First-principles data

La2NiZn [Amm2], under biaxial strain of -1.5% in the (001) plane; PET-OMat-S (machine-learned potential); strain energy per atom 2.045 meV/atom; mean in-plane stress (negative in compression) -0.855 GPa
Nb2W3 [R-3m]; r²SCAN+SOC; mean atomic volume 16.6 Å³/atom
BAl3N2P2 [P3m1]; DFT (LDA) (remark: doubtful: it includes the strain energy of another functional's geometry); E_f -0.43 eV atom⁻¹
Pb3Sn2S3Se2 [R3m], under 2 GPa pressure; DFT-HSE06; computed Eg (direct) 0.173 eV
CuSn4 [Ccce], -1% [010] uniaxial strain; HISS; computed energy gap 0.00 eV
Nb3IrNi2 [P4/mmm]; DFT-PBEsol (remark: without LO-TO splitting); highest phonon wavenumber at q = 0 (without LO–TO splitting) 233 cm-1
AlB3N4 [P-4m2]; PET-OMat-S (machine-learned potential); isotropic average of the lattice thermal conductivity tensor at 300 K 196.8 W/m-K; lattice contribution to the thermal conductivity normal to the c axis at 300 K 230.4 W/m-K; c-axis component of the lattice thermal conductivity tensor at 300 K 129.6 W/m-K; average κL at 300 K (isotopically pure) 219.7 W/m-K
W2AlC [P63/mmc]; WC; density of states within about 0.2 eV of the Fermi energy 0.641 states/eV per atom
LaBiCu2O2Te2 [P4mm], in the unit cell of LaYCu2O2Te2; DFT-PBEsol; average nearest-neighbour interatomic distance 2.471 angstrom; average nearest-neighbor distance at the 4-coordinate Bi site 2.333 angstrom
Si2SnGe [Fmm2]; DFT-PBEsol; density of states within about 0.4 eV of the Fermi energy 0.077 states/eV per atom; maximum zone-centre phonon frequency ω_max of the modelled cell 449.4 cm-1
CaFeMnP2 [I-4m2]; DFT-HSE06; E_f -0.20 eV atom⁻¹
B82-Zr2Al; PET-MAD-S 1.6 (machine-learned potential); E_f -0.40 eV atom⁻¹
BaScSi [P4/nmm]; DFT-PBEsol; room-temperature resistivity 74.8 micro-ohm cm
KN3 (potassium azide) [R-3m]; r²SCAN+D3(BJ)-ATM (remark: without LO-TO splitting); highest phonon wavenumber at q = 0 (without LO–TO splitting) 2151 cm-1 [measured: KN3 (I4/mcm): highest zone-centre phonon 2030 cm⁻¹ (powder, IR spectroscopy)]
Ge3SnC4 [P-6m2]; rev-vdW-DF2; computed Eg (direct) 0.770 eV
Pb3CdSSe3 [Imm2], under biaxial strain of +0.5% in the (001) plane; r²SCAN+rVV10; mean atomic volume 27.1 Å³/atom
Na4Be4As3P [Imm2]; PET-MAD-S 1.6+D3(BJ) (machine-learned potential); bulk modulus B 48 GPa
AcHgO6I [P312], +3% equibiaxial strain in (0001), other strain components zero; DFT-r2SCAN; computed energy gap 1.76 eV
Cs3Br2I [P-3m1]; WC; mean atomic volume 49.9 Å³/atom
HgZnSSe [P3m1], under biaxial strain of +1% in the (0001) plane; LAK; computed energy gap 0.57 eV
scrutinyite-type tin dioxide, under biaxial strain of +2.4% in the (001) plane; DFT-PBEsol; strain energy per atom 12.25 meV/atom; mean in-plane stress (negative in compression) 6.596 GPa
Mn2CoIn [F-43m]; DFT-r2SCAN (remark: not the ground state); a 6.171 angstrom; density 8.018 g/cm³; average nearest-neighbour interatomic distance 2.672 angstrom [measured: a = 6.142 Å (polycrystal, powder XRD)]
Ta3TiCN3 [Pm]; PET-OMAD-S (machine-learned potential); lowest optical phonon frequency at Γ (imaginary shown as negative) 136.9 cm-1
Li7TaO6 [R3], +1.2% [0001] uniaxial strain; DFT-r2SCAN; mean atomic volume 9.2 Å³/atom